compound & space group & system & theory & calculated electronic band gap [eV] & experimental value \\
\hline
ordered Sn₀.₅Ge₀.₅Se & Pmc2₁, #26 & [100] axis strained uniaxially by -2% & HSE06@PBE & 0.93 & - \\
aluminum phosphide & R3̄m, #166 & under an applied pressure of 12 GPa & revPBE+D3(BJ) & 0.43 & AlP (zincblende, F-43m) at ambient pressure: band gap = 2.41 eV (300 K, indirect) \\
K2TaNbO6 & Fm-3m & - & hybrid DFT (HSE06) & 3.08 & KTa0.5Nb0.5O3 (alloy): band gap = 3.6 eV \\
LT-TiPtGe & - & - & GW (G0W0@PBE) & 1.23 & - \\
ordered Ti₀.₅Zr₀.₅S₂ & P3m1, #156 & [112̄0] axis strained uniaxially by -1.5% & GLLB-SC & 0.87 & - \\
Ni₃TeP₃Cl₃ & R3, #146 & - & DFT (r2SCAN) & 0.00 & - \\
MgCdSSe & Pmm2, #25 & - & PW91+U & 1.57 & - \\
HgCd₃S₃Se & P3m1, #156 & using the HgZn₃S₃Se cell parameters & hybrid DFT (HSE06) & 1.65 & - \\
μ-Nb₇Fe₆ & - & - & DFT-PBE & 0.00 & - \\
2H-gallium arsenide & - & - & PBEsol+D3(BJ) & 0.60 & GaAs (phase not stated): band gap = 1.43 eV (near room temperature) \\
PbCdI₄ & R3̄m, #166 & - & PBE+rVV10L & 1.94 & - \\
La2RuTiO6 & Fm-3m & - & DFT (LDA) & 0.17 & - \\
PbBr2 & Cmce & - & hybrid DFT (HSE06) & 3.21 & PbBr2 (Pnma): band gap = 4.1 eV (8 K, two-photon excitation spectroscopy) \\
ordered Mg₀.₅Zn₀.₅O & Pmn2₁, #31 & [010] axis strained uniaxially by -3% & GW (G0W0@PBE) & 3.50 & Mg0.5Zn0.5O (alloy): band gap = 4.5 eV (film) \\
Ti₆Ni₇Ga₁₆ & Fm3̄m, #225 & under an applied pressure of 6 GPa & DFT-PBEsol & 0.00 & - \\
Cd₂Hg₂S₃Se & P3m1, #156 & - & WC & 0.00 & - \\